DFT results

According to MACE-MPA-0 (machine-learned potential), tetragonal As4CaLi2Zr (P4mm) (-0.75% biaxial strain in the (110) plane) has a volume of 19.0 Å³ per atom.
According to PET-OMAD-S (machine-learned potential), orthorhombic ordered NbMo0.5W0.5PtAl5 (Fmm2) (at 5 GPa) has a volume of 14.7 Å³ per atom.
At the BEEF-vdW level, cubic SnV (P213) shows a volume of 18.1 Å³ per atom.
According to DFT-HSE06, rhombohedral Sb4Te3 (R-3m) has a volume of 32.4 Å³ per atom.
According to DFT-HSE06, monoclinic AlIn5Sb6 (Pm) has a volume of 34.0 Å³ per atom.
According to DFT-r2SCAN, Pd4CuAgSn2 (P4/nmm) has a volume of 16.1 Å³ per atom.
At the DFT-r2SCAN level, rhombohedral ordered Sn0.4Ge0.6Se (R-3m) shows a volume of 24.2 Å³ per atom.
According to N12, tetragonal ordered Zr0.5Ti0.5PdSi (P-4m2) has a volume of 17.2 Å³ per atom.
At the DFT-r2SCAN level, ZnCdHg3S2Te3 (Pm) (+1% biaxial strain in the (001) plane) shows a volume of 30.4 Å³ per atom.
At the DFT-r2SCAN level, orthorhombic AlRu6Ti5 (Immm) shows a volume of 14.2 Å³ per atom.
At the rev-vdW-DF2 level, PtSe5SF2 (P1) shows a volume of 21.8 Å³ per atom.
According to rev-vdW-DF2, trigonal S (P3221) (+1.5% biaxial strain in the (11-20) plane) (remark: doubtful: it relaxed to a cell whose proportions differ from the given one's by over 8%) has a volume of 24.2 Å³ per atom. Experimentally, unstrained S (Fddd) has a volume of 25.76 Å³/atom (298 K, diffraction).
At the EAM (force field) level, monoclinic Ni7Pd2Pt2 (C2/m) shows a volume of 12.2 Å³ per atom.
At the DFT-r2SCAN level, hexagonal Au5W (P-62m) (-1.2% biaxial strain in the (0001) plane) shows a volume of 16.9 Å³ per atom.
At the DFT-r2SCAN level, Pt5GeP (P4/mmm) shows a volume of 15.3 Å³ per atom.
According to DFT-PBEsol, cubic Mn3Si (Pm-3n) has a volume of 10.6 Å³ per atom. As measured, Mn3Si (Fm-3m) has a volume of 11.67 Å³/atom (diffraction).
At the DFT-PBEsol level, rhombohedral Nb2O8Sr3 (R-3m) shows a volume of 15.5 Å³ per atom.
At the DFT-r2SCAN level, Cs2N3Br (P4/mbm) shows a volume of 27.8 Å³ per atom.
At the DFT-r2SCAN level, hexagonal N2Sc3Y (P63/mmc) shows a volume of 16.9 Å³ per atom.
At the DFT-PBEsol level, monoclinic Hg2Se6SnZn3 (C2) shows a volume of 21.1 Å³ per atom.
According to DFT-r2SCAN, Hf3B4 (Immm) (at 15 GPa) has a volume of 10.9 Å³ per atom.
At the PET-OMAD-S (machine-learned potential) level, Nb2Mo2CN3 (P3m1) shows a volume of 10.4 Å³ per atom.
According to PET-MAD-S 1.6+D3(BJ) (machine-learned potential), tetragonal Al2Ga5Sb7 (I-4m2) (+2.4% uniaxial strain along [001]) has a volume of 28.8 Å³ per atom.
At the SevenNet-l3i5 (machine-learned potential) level, monoclinic ordered Ba0.5Sr1.5LaO3 (C2) shows a volume of 18.1 Å³ per atom.
At the DFT-r2SCAN level, monoclinic Fe3Pb4 (C2/m) shows a volume of 21.7 Å³ per atom.
At the DFT-r2SCAN level, orthorhombic B2Mn6Si (Immm) (-2.4% biaxial strain in the (100) plane) shows a volume of 9.1 Å³ per atom.
At the HSE06+D3 level, rhombohedral C3I3Sb3 (R-3c) (at 3 GPa) shows a volume of 28.3 Å³ per atom.
At the DFT-PBEsol level, UGeSe (I4/mmm) (+0.5% uniaxial strain along [001]) shows a volume of 20.5 Å³ per atom. Measurements on unstrained UGeSe (I4/mmm) find a volume of 21.87 Å³/atom (diffraction).
According to DFT-HSE06, In2BP2As (Cm) has a volume of 20.8 Å³ per atom.
At the DFT-r2SCAN level, rhombohedral As7B3Ga4 (R3m) (-2% biaxial strain in the (0001) plane) shows a volume of 18.2 Å³ per atom.
According to DFT-PBEsol, tetragonal CuOPTh (P4/nmm) has a volume of 15.3 Å³ per atom.
At the MACE-MPA-0 (machine-learned potential) level, monoclinic C8Cr3Hf2Ta3 (P2/m) shows a volume of 10.4 Å³ per atom.